Within DFT-PBEsol, TaNbW2O8 (space group Cmm2) (-1% biaxial strain in the (010) plane) is found to have an average volume per atom of 11.2 Å³/atom.
VFe2Al (space group Fm-3m) was studied in SevenNet-l3i5 (machine-learned potential), where its average volume per atom equals 11.6 Å³/atom.
Within PBE+D3(BJ), TaNbMo2S8 (space group Imm2) (+2% biaxial strain in the (010) plane) is found to have an average volume per atom of 18.6 Å³/atom.
TaNbC2 (space group P-6m2) (+1.6% biaxial strain in the (0001) plane) was studied in DFT (LDA), where its average volume per atom equals 13.0 Å³/atom.
MoCoCdAl9 (space group P-6m2) was studied in PET-OMat-S (machine-learned potential), where its average volume per atom equals 16.7 Å³/atom.
Within PBEsol+U, LuTiAl2O6 (space group P4/mmm) is found to have an average volume per atom of 9.5 Å³/atom.
Within PET-OMat-S (machine-learned potential), δ-tungsten mononitride (space group P-6m2) (-0.5% uniaxial strain along [1-100]) is found to have an average volume per atom of 10.3 Å³/atom. Experimentally, unstrained WN (P-6m2) has a volume of 10.23 Å³/atom (diffraction).
W2MoGeSi5 (space group Cm) (-1% uniaxial strain along [010]) was studied in DFT-PBE, where its average volume per atom equals 13.8 Å³/atom.
La2AgZnSb4 (space group P-4m2) was studied in LAK, where its average volume per atom equals 28.2 Å³/atom.
RuNiSi2 (space group P21) was studied in MACE-MPA-0 (machine-learned potential), where its average volume per atom equals 12.2 Å³/atom.
Sn2CdZnO4 (space group Pm) was studied in MACE-MPA-0 (machine-learned potential), where its average volume per atom equals 16.4 Å³/atom.
hexagonal close-packed platinum was studied in GFN1-xTB (tight binding) (remark: doubtful: it relaxed to a cell whose proportions differ from the given one's by over 8%), where its average volume per atom equals 17.7 Å³/atom. Measurements on Pt (Fm-3m) find a volume of 15.09 Å³/atom (diffraction).
Within DFT-PBEsol, t-hafnium oxide (at 4 GPa) is found to have an average volume per atom of 10.6 Å³/atom. Measurements on HfO2 (P21/c) at ambient pressure find a volume of 11.53 Å³/atom (diffraction).
GaAlP2 (space group Cm) was studied in PET-MAD-S 1.6 (machine-learned potential), where its average volume per atom equals 20.4 Å³/atom.
Within DFT (r2SCAN), hafnium silicate (HfSiO4) (space group Pmmm) (at 5 GPa) is found to have an average volume per atom of 10.1 Å³/atom. As measured, HfSiO4 (I41/amd) at ambient pressure has a volume of 10.73 Å³/atom (diffraction).
CsSc2P2 (space group I4/mmm) was studied in DFT-PBEsol, where its average volume per atom equals 29.4 Å³/atom.